First-principles data

DFT (PBE) run on elpasolite Rb2KAlF6 (space group Fm-3m) finished: formation enthalpy = -3.16 eV/atom
a learned potential, on a structure that the potential relaxed and DFT didn't run on GeB4O7 (space group #1) finished: volume after relaxation with a machine-learning interatomic potential instead of DFT = 8.32 Å³/atom, E_f (MLIP energy and geometry, not DFT-relaxed) = -2.459 eV/atom, machine-learned force field energy above the hull of competing phases (MLFF-optimised geometry, not optimised by DFT) = 31 meV per atom
r2SCAN+U run on NaFeGe2O6 (space group C2/c) finished: density = 4.52 g/cm3, decomposition energy (negative if stable) = -25 meV per atom
DFT (r2SCAN) run on Zr-Hg compound ZrHg (space group #221), NM calculation finished: V/N = 21.5 Å³/atom; vs experimental value: ZrHg (P4/mmm): volume = 20.65 Å³/atom (diffraction)
DFT (r2SCAN) run on Ti4BeB (space group P4/nbm) finished: formation enthalpy = -0.22 eV/atom
DFT (r2SCAN) run on Ni2ZrSb (space group P63/mmc) finished: density = 8.68 g/cm3, decomposition energy (negative if stable) = 30 meV per atom, E_coh per atom = 4.97 eV/atom, Fermi-level density of states = 0.71 per eV per atom
DFT (r2SCAN) run on scandium silver germanide (ScAgGe) (space group #189) finished: rigidity modulus = 60 GPa, Young's modulus = 151 GPa
DFT (r2SCAN) run on dysprosium cadmium oxide (Dy2CdO4) (space group #227) finished: formation enthalpy = -3.06 eV/atom
r2SCAN+D4 run on P2H9Cl7 (space group #1) finished: formation enthalpy = -0.50 eV/atom
r2SCAN+rVV10 run on Li2EuSiO4 (space group #121) finished: V/N = 10.9 Å³/atom
DFT (r2SCAN) run on ZrCu2Si2 (space group I4/mmm) finished: formation enthalpy = -0.50 eV/atom
DFT (PBE) run on Sm-Ni-Zn compound Sm2Ni2Zn (space group #71) finished: bulk modulus K = 81 GPa
DFT (r2SCAN) run on B36O5 (space group Cm) finished: net magnetic moment μ = 0.00 μB/atom
DFT (r2SCAN) run on Ac-Au-Zn-Sn compound Ac2Au2ZnSn (space group #51) finished: rigidity modulus = 27 GPa, Young's modulus = 70 GPa
hybrid DFT (HSE06) run on KNaSO4 (space group I-4) finished: formation enthalpy = -1.87 eV/atom
hybrid DFT (HSE06) run on Na3AgBi2O6 (space group C2) finished: theoretical direct band gap = 2.59 eV, density = 6.86 g/cm3
hybrid DFT (HSE06) run on thallium aluminum telluride (TlAlTe2) (space group #119) finished: theoretical band gap E_g = 0.95 eV
hybrid DFT (HSE06) run on rosiaite-type strontium metaantimonate finished: theoretical direct band gap = 5.14 eV, theoretical band gap in the presence of spin-orbit coupling = 4.92 eV, density = 5.43 g/cm3, decomposition energy (negative if stable) = -127 meV per atom; vs experimental value: band gap = 5.0 eV (powder, optical)
DFT (r2SCAN) run on thorium ruthenium boride (ThRu3B2) (space group #191), NM calculation finished: density = 11.41 g/cm3, E_coh per atom = 6.75 eV/atom, Fermi-level density of states = 0.64 per eV per atom
DFT (r2SCAN) run on lanthanum bismuth nickel oxide (LaBiNi2O6) (space group #146) finished: V/N = 11.3 Å³/atom
DFT (PBE) run on rubidium bismuth oxide (RbBiO3) (space group #148) finished: formation enthalpy = -1.14 eV/atom
DFT (r2SCAN) run on LuSeF (space group #129) finished: V/N = 16.8 Å³/atom
DFT (r2SCAN) run on barium lead copper sulfide (BaPbCu2S4) (space group #40) finished: formation enthalpy = -0.85 eV/atom
DFT (r2SCAN) run on WC (tungsten monocarbide) (space group #221) finished: rigidity modulus = 135 GPa, Young's modulus = 353 GPa; vs experimental value: WC (P-6m2): shear modulus = 262 GPa (298 K); WC (hexagonal, P-6m2): Young's modulus = 706 GPa